Computed values

As measured, Na3Li3Sc2F12 (Ia-3d) has a volume of 12.52 Å³/atom (diffraction). garnet-type Na₃Li₃Sc₂F₁₂ was studied in r²SCAN, where its volume equals 12 A^3/atom.
rhombohedral Rh₄GaSi₃ (R3) was studied in r²SCAN, where its volume equals 13 A^3/atom.